| formula | symmetry | system | experimental value | functional | remark | result |
|---|---|---|---|---|---|---|
| YSiO | #166 | - | - | GGA-PBEsol | doubtful | ε_∞ (isotropic average) 10.69; n_avg (long-wavelength limit, mean over directions) 3.269 |
| MgSnAs2O8 | #12 | - | - | GGA-PBEsol | doubtful | hole eff. mass (directional harmonic avg.) 1.928 m₀ |
| Zr-Pd-Ni-Al compound Zr2PdNi3Al2 | #156 | - | - | PET-OMat-S (machine-learned potential) | without LO-TO splitting | highest-frequency Γ mode without LO–TO splitting 335 cm^-1 |
| orthorhombic BaSi2 | #62 | (100) biaxial strain, ε = +1.2% | unstrained BaSi2 (Pnma): band gap 1.3 eV | GGA-PBEsol | - | computed electronic band gap 0.63 eV |
| La4SiSbTe2 | #74 | - | - | r²SCAN | - | average volume per atom 33.6 Å3/atom |
| Sr2Se3 | P-1 | - | - | DFT-LDA | - | average volume per atom 28.0 Å3/atom |
| vanadium manganese telluride VMn3Te8 | #166 | - | - | r²SCAN+rVV10 | - | average volume per atom 27.0 Å3/atom |
| Fe-Co-Ga compound FeCo2Ga3 | #123 | - | - | SevenNet-0 (machine-learned potential) | - | elastic tensor component C44 86.51 GPa; isotropic Poisson ratio (VRH) 0.334; longitudinal sound velocity v_l (polycrystalline) 5.028 km/s; transverse acoustic velocity v_T in polycrystalline form 2.510 km/s; Debye characteristic temperature from elastic data 364.5 K |
| calcium carbide CaC2 | #2 | - | CaC2 (I4/mmm): highest zone-centre phonon 1858 cm⁻¹ (Raman) | GGA-PBEsol | without LO-TO splitting | highest-frequency Γ mode without LO–TO splitting 1863 cm^-1 |
| BaCaMg4Sb4 | Cmmm | - | - | HSE | - | computed lowest direct band-gap energy E_dir 0.836 eV |
| Cs4Ag2PAs | #38 | (100) biaxial strain, ε = -0.8% | - | revPBE0 | - | computed electronic band gap 2.39 eV |
| tungsten titanium sulfide W3TiS8 | #187 | - | - | HSE06+D3(BJ) | doubtful: it includes the strain energy of another functional's geometry | E_form -1.07 eV per atom |
| Co5Ni | Cmmm | +1.6% uniaxial strain along [100] | - | r²SCAN+rVV10 | - | average volume per atom 10.7 Å3/atom |
| C26H18Se2 | #2 | at 2 GPa | - | r²SCAN+rVV10 | doubtful | electron effective mass m* 6.53 m₀ |
| Cu2GaBSe4 | Ama2 | - | - | PET-MAD-S 1.6 (machine-learned potential) | without LO-TO splitting | highest-frequency Γ mode without LO–TO splitting 629 cm^-1 |
| Fe-Co-Pt-Ni compound Fe2Co3PtNi2 | #25 | - | - | HSE | doubtful: it relaxed to a cell whose proportions differ from the given one's by over 8% | E_form -0.27 eV per atom |